DFT results

Q: What does PW91 give for an isolated sheet of Al$_{3}$GaIn$_{2}$S$_{9}$ (remark: doubtful)?
A: The EA is 5.24 eV.

Task: estimate the B3PW91 result for zinc-blende InP [F-43m].
Answer: calculated direct band gap 1.426 eV
Experimentally, InP (F-43m) has a band gap of 1.35 eV (cubic (-43m)).

Q: What does GGA-PBE give for GaP [R-3m] (-0.8% biaxial strain in the (10-10) plane)?
A: The calculated direct band gap is 1.080 eV.
Experiment gives unstrained GaP (F-43m) a smallest direct gap of 2.78 eV (298 K, at zone centre).

Task: estimate the PBEsol+SOC result for SnO2 [P42/nmc] (remark: without LO-TO splitting).
Answer: maximum zone-center phonon frequency (no LO-TO splitting) 703 cm^-1
Experimentally, SnO2 (rutile, P42/mnm) has a highest zone-centre phonon of 782 cm⁻¹ (single crystal, B2g, Raman active).

Q: What does GGA-PBE give for NbTiBa$_{2}$O$_{6}$ [P4/mmm]?
A: The density of states within about 0.2 eV of the Fermi energy is 0.222 states/eV per atom.

Task: estimate the PET-MAD-S 1.6 (machine-learned potential) result for Ga$_{2}$PbSnP$_{2}$As$_{2}$ [Cm] (remark: without LO-TO splitting).
Answer: maximum zone-center phonon frequency (no LO-TO splitting) 299 cm^-1

Task: estimate the rVV10 result for Mo$_{3}$WO$_{12}$ [Pm] (+1% biaxial strain in the (001) plane).
Answer: calculated bandgap energy 1.59 eV

Task: estimate the GFN1-xTB (tight binding) result for wurtzite GaN [P63mc] (+1.5% biaxial strain in the (0001) plane, other dimensions held).
Answer: strain energy 4.195 meV/atom and average in-plane normal stress (+ tensile, − compressive) 3.343 GPa

Task: estimate the GGA-PBE result for Ge$_{5}$C$_{3}$ [Pmm2].
Answer: heat of formation 0.52 eV per atom

Q: What does GGA-PBE give for SiGe [P-6m2]?
A: The bulk modulus is 74 GPa.

Task: estimate the GGA-PBE result for Pt$_{2}$Pd$_{2}$GeSi$_{3}$ [Pm].
Answer: heat of formation -0.55 eV per atom

Task: estimate the r²SCAN result for Rh$_{3}$La$_{4}$ [I-43d].
Answer: cell length a 8.986 Å, crystallographic density D$_{x}$ 7.912 g/cm^3, mean nearest-neighbor separation 2.845 Å, minimum first-shell distance around La 2.845 Å and distance from La to its farthest first-shell neighbor 2.845 Å
In experiments on it, a = 8.922 Å (anti-Th3P4 type, 41.5 to 42.5 at% Rh, X-ray diffraction).

Q: What does DFT-LDA give for alpha-Ga$_{2}$O$_{3}$?
A: The atomic volume is 9.7 Å³/atom.
In the lab, Ga2O3 (C2/m) shows a volume of 10.44 Å³/atom (273 K, diffraction).

Task: estimate the GGA-PBEsol result for CdLi$_{3}$ [Fm-3m] (remark: doubtful).
Answer: mean nearest-neighbor separation 2.843 Å, cell length a 6.565 Å and avg. NN distance at the Cd site (8 neighbors) 2.843 Å

Task: estimate the EAM (force field) result for hcp Fe [P6$_{3}$/mmc] (-3% uniaxial strain along [11-20]).
Answer: atomic volume 12.2 Å³/atom
In experiments on unstrained Fe (Im-3m), the volume is 11.70 Å³/atom (8 K, diffraction).

Task: estimate the GGA-PBEsol result for heterosite FePO$_{4}$ (remark: not the ground state).
Answer: heat of formation -1.84 eV per atom
As measured, it has a formation enthalpy of -299.6 kcal/mol (heterosite).